Computed values

rSCAN gives Al2FeRh3 in P4/mmm, tetragonal ((001) plane strained biaxially by -2.4%, remaining dimensions unchanged) a net moment of 0.7 μB per atom. BEEF-vdW gives MnO8Pt3 in R-3m, rhombohedral a net moment of 0.2 μB per atom. r2SCAN predicts that Al5CoCu2NiRu in Amm2, orthorhombic (under uniaxial strain of -2.4% in the [001] direction) has a net moment of 0.0 μB per atom. mBEEF gives CrTe2 in C2/m (spins parallel) a net moment of 0.9 μB per atom. In the lab, CrTe2 (P-3m1) shows a saturation moment per atom of 0.5667 μB. HSE06 gives Ba2RuPbS6 in P4/mmm (at 1 GPa) a net moment of 0.3 μB per atom. MS-PBEl gives Ag2BaCuF8 in I-4, tetragonal (pressure: 15 GPa) a net moment of 0.1 μB per atom. r2SCAN+SOC predicts that Pr2S2Te in I4/mmm has a net moment of 0.8 μB per atom. WC gives Co4CrGa3 in P4/mmm, tetragonal a net moment of 0.4 μB per atom. In the lab, CoCr0.25Ga0.75 (alloy) shows a saturation moment per atom of 0.35 μB (0 K, quenched, bulk magnetic measurements). r2SCAN predicts that O6V3Zr in R-3, rhombohedral (lattice parameters set to ZrNb3O6 values) has a net moment of 0.6 μB per atom. r2SCAN predicts that GaMn2Ta in P4/mmm, tetragonal ((001) plane strained biaxially by +3.6%, remaining dimensions unchanged) (remark: doubtful: the cells may be in different spin or electronic states, so their differences needn't come from the stated change) has a net moment of 1.1 μB per atom. WC predicts that Co6Fe5Ga in Cmmm, orthorhombic (under +1.5% shear between [001] and [010]) has a net moment of 1.9 μB per atom. PBEsol gives B2Mn5 in C2/c, monoclinic (under uniaxial strain of +1% in the [010] direction) a net moment of 0.2 μB per atom. WC gives F3Np in P63/m, hexagonal a net moment of 1.0 μB per atom. HSE06 predicts that TiMn2Te6 in C2/m has a net moment of 0.7 μB per atom. rev-vdW-DF2 predicts that Cr2Te2BrI in Pmm2 (spins alternating (010) planes) has a net moment of 0.0 μB per atom. r2SCAN predicts that Co7Ag in Fmm2 has a net moment of 1.6 μB per atom. mBEEF gives SrVSb2 in R-3m (on the lattice of SrZrSb2) a net moment of 0.4 μB per atom. vdW-DF-cx predicts that NiPt5Zn4 in P4/mmm, tetragonal has a net moment of 0.1 μB per atom. HSE06+D3(BJ) predicts that AgBr6CuIr in R3, rhombohedral (ε_biax = +2.4% in the (0001) plane) has a net moment of 0.1 μB per atom. mTASK gives MnNi3 in Pmmn a net moment of 1.5 μB per atom. When MnNi3 (Cu3Au(L1_2) type, ordered, Pm-3m) is measured, the saturation moment per atom is 1.1 μB (extrapolated to 0 K, highest reported value). HSE06 gives CrF6Fr in R-3m, rhombohedral (AFM, alternating (10-11) planes) a net moment of 0.0 μB per atom. r2SCAN gives MnPt2Sc in P4/mmm, tetragonal (ε_biax = -1.2% in the (001) plane) a net moment of 1.0 μB per atom. PBEsol gives CoCu2Mo in P4/mmm, tetragonal (lattice parameters set to MoCoNi2 values) a net moment of 0.0 μB per atom. HISS gives Co in Fm-3m a net moment of 1.8 μB per atom. Experimentally, it has a saturation moment per atom of 1.7 μB (fcc, approximate value). vdW-DF-C09 predicts that Fe3IrN in Pm-3m, cubic has a net moment of 1.4 μB per atom. PBEsol gives MnNiPd in C2/m, monoclinic (pressure: 5 GPa) a net moment of 1.5 μB per atom. PBEsol gives FeMnZn4 in Immm, orthorhombic (under +2.25% shear between [100] and [001]) a net moment of 0.9 μB per atom. PBEsol predicts that Co4Pd in I4/mmm (+1.5% biaxial strain in the (100) plane) has a net moment of 1.4 μB per atom. PBEsol+SOC predicts that Ce2In8Pd in P4/mmm, tetragonal has a net moment of 0.1 μB per atom. PBEsol predicts that Co2Pt2NiAl5 in Amm2 (+1.2% uniaxial strain along [010]) has a net moment of 0.0 μB per atom. DD-RSH-CAM predicts that Br3CsMn in Pm-3m, cubic has a net moment of 0.0 μB per atom. LDA predicts that Co4IrTa in F-43m, cubic (ε_biax = -1.5% in the (001) plane) has a net moment of 0.5 μB per atom.